Computed values

r2SCAN+U predicts that Cu6DyNaO8 (Pm-3) (remark: with a line 87% as strong at 398 cm⁻¹) has a position of the strongest infrared absorption line of 518 cm⁻¹. r²SCAN gives the (100) facet of Co5MoTi6 (Immm) a surface energy γ of 2.4 J m⁻². HSE06, on the structure from r2SCAN+rVV10 predicts that Ga2Mg2Te2S3 (P-3m1) has a high-frequency dielectric constant (HSE06) of 6.29. phonons alone in PBEsol, with the spins held in order, at 300 K predicts that Co3Mn2Si (P-3m1) has a phonon-limited electrical resistivity at 300 K of 11.66 μΩ-cm and an electron MFP for e-ph scattering ℓ_e-ph(300 K) of 19.4 nm. r²SCAN gives Mn3NaS6 (P-3m1) a highest magnetic moment on any atom of 3.42 μ_B, a net magnetization of 0.62 T, an absolute value of the spin polarization at E_F of 100 % and an E(lowest non-FM order) − E(FM) of 6 meV per magnetic atom. HSE predicts that TiLi2TeO6 (P2/c) has a theoretical minimum direct band gap of 4.14 eV, a theoretical band gap including spin-orbit coupling of 4.14 eV, a ρ of 4.53 g/cc and a ΔE vs. competing phases of 30 meV atom⁻¹. As measured, TiLi2TeO6 (Pnn2) has a band gap of 3.67 eV. HSE06, on the structure from r2SCAN, of the electrons alone, at long wavelengths predicts that Gd5C2Cl9 (P21/c) has a birefringence of 0.138 and a refractive index of 1.946. r2SCAN+rVV10 predicts that ordered ZnTe0.25S0.75 (P-43m) has a ρ of 4.71 g/cc, a ΔE vs. competing phases of 54 meV atom⁻¹ and a cohesive energy of 3.12 eV atom⁻¹. HSE06+D3 gives orthorhombic GeSe a theoretical bandgap of 1.4 eV. When GeSe (Pnma) is measured, the band gap is 1.16 eV (orthorhombic). HSE gives Ti4BaO9 (Pmmn) a theoretical minimum direct band gap of 4.68 eV. r²SCAN predicts that Mg2(BO3)F (Pnma) has a ΔH_f of -3.1 eV atom⁻¹. mBJ gives Ba2OTe (P4/nmm) a theoretical minimum direct gap minus fundamental gap with the modified Becke–Johnson potential of 0.00 eV. HSE gives BiCu3Se4 (Cm) a ρ of 6.73 g/cc and a ΔE vs. competing phases of 28 meV atom⁻¹. r²SCAN gives the (131) surface of ZrTi2Sb (Cmcm) a surface energy γ of 1.5 J m⁻². r²SCAN predicts that Sr2ZnMoO6 (P21/c) has a B_0 of 149 GPa. AMSET without the carriers' screening of phonons (r2SCAN's bands fitted to HSE06's, with spin-orbit coupling) predicts that B2AsP (I-42d) has an n-type carrier mobility at 900 K computed with AMSET of 547 cm²/Vs, an AMSET-calculated power factor (PF) at 900 K, maximised over electron concentration of 140.0 μW/(cm K²), a Seebeck coefficient calculated with AMSET at 900 K and an electron concentration of 10¹⁹ cm⁻³ of -471 μV K⁻¹, a peak n-type ZT at 900 K with an assumed lattice thermal conductivity of 3.71, a second-best-axis μ_n at 900 K computed with AMSET of 586 cm²/Vs and an intrinsic electron–polar-phonon scattering rate at 900 K of 2.0 per ps.